Q: What does PET-OMAD-S (machine-learned potential) give for Pt₂Si₃ (P-3m1)?
A: The ΔHf is -0.38 eV/atom.

Task: estimate the PET-OMat-S (machine-learned potential) result for rock-salt CaS (Fm-3m).
Answer: ΔHf -2.16 eV/atom
Measurements on it find a formation enthalpy of -460.5 kJ/mol.

Q: What does RPBE give for VTa₂B₆ (R-3m) (remark: doubtful: it includes the strain energy of another functional's geometry)?
A: The ΔHf is -0.68 eV/atom.

Q: What does r2SCAN meta-GGA give for cubic TiH₂?
A: The ΔHf is -0.55 eV/atom.
As measured, it has a formation enthalpy of -140 kJ/mol, or -0.483 eV per atom.

Task: estimate the DFT (PBEsol) result for ordered Hf₀.₂₅Zr₀.₇₅N (P4/mmm).
Answer: ΔHf -1.92 eV/atom

Q: What does MACE-MPA-0 (machine-learned potential) give for NbZrSi (P3m1)?
A: The ΔHf is -0.15 eV/atom.

Q: What does DFT (PBE) give for ordered CsI₀.₂₅Br₀.₇₅ (Im-3m)?
A: The ΔHf is -2.09 eV/atom.

Q: What does PET-OMAD-S (machine-learned potential) give for AgInTe2 (I-42d)?
A: The ΔHf is -0.21 eV/atom.
As measured, it has a formation enthalpy of -115 kJ/mol (at 298 K, by electromotive force measurements).

Q: What does r2SCAN meta-GGA give for hexagonal MoP?
A: The ΔHf is -0.71 eV/atom.

Task: estimate the MACE-MPA-0 (machine-learned potential) result for NiIn₂ (I4/mcm).
Answer: ΔHf -0.14 eV/atom

Q: What does DFT (PBEsol) give for WTaSi (Ima2)?
A: The ΔHf is -0.39 eV/atom.

Q: What does DFT (PBE) give for GaRuLa (P4/nmm) (remark: doubtful: it includes the strain energy of another functional's geometry)?
A: The ΔHf is -0.48 eV/atom.

Task: estimate the DFT (PBEsol) result for Sc₃MgB₈ (P6/mmm).
Answer: ΔHf -0.69 eV/atom

Task: estimate the PET-OMAD-S (machine-learned potential) result for NbHf₂CN₂ (P3m1).
Answer: ΔHf -1.50 eV/atom

Q: What does r2SCAN meta-GGA give for IrRu (P-3m1)?
A: The ΔHf is -0.02 eV/atom.

Q: What does DFT (PBEsol) give for ordered Li₂Se₀.₅S₀.₅ (R-3m) ((2+2) SL)?
A: The ΔHf is -1.30 eV/atom.

Q: What does PET-OMat-S (machine-learned potential) give for WTaTiC₃ (I4mm)?
A: The ΔHf is -0.49 eV/atom.

Q: What does PET-OMat-S (machine-learned potential) give for TaNbC (P3m1)?
A: The ΔHf is -0.57 eV/atom.

Task: estimate the DFT (PBEsol) result for Mg₄CaSrSb₄ (C2/m).
Answer: ΔHf -0.73 eV/atom

Q: What does r2SCAN meta-GGA give for AlZrHfN₃ (I4mm)?
A: The ΔHf is -1.59 eV/atom.

Q: What does DFT (PBEsol) give for Ni₂Si (I4/mmm)?
A: The ΔHf is -0.44 eV/atom.
In the lab, Ni2Si (anti-PbCl2 type, low-temperature form, Pnma) shows a formation enthalpy of -132 kJ/mol, or -0.455 eV/atom (298 K).

Task: estimate the PET-OMat-S (machine-learned potential) result for Al₅RhMoW (P4/mmm).
Answer: ΔHf -0.18 eV/atom

Q: What does DFT (PBEsol) give for MgGeO₃ ilmenite?
A: The ΔHf is -2.27 eV/atom.
Experimentally, MgGeO3 (phase not stated) has a formation enthalpy of -1208.3 kJ/mol (298 K).

Task: estimate the PBEsol+D3(BJ) result for ZnCa₂P₂ (I4/mmm).
Answer: ΔHf -0.82 eV/atom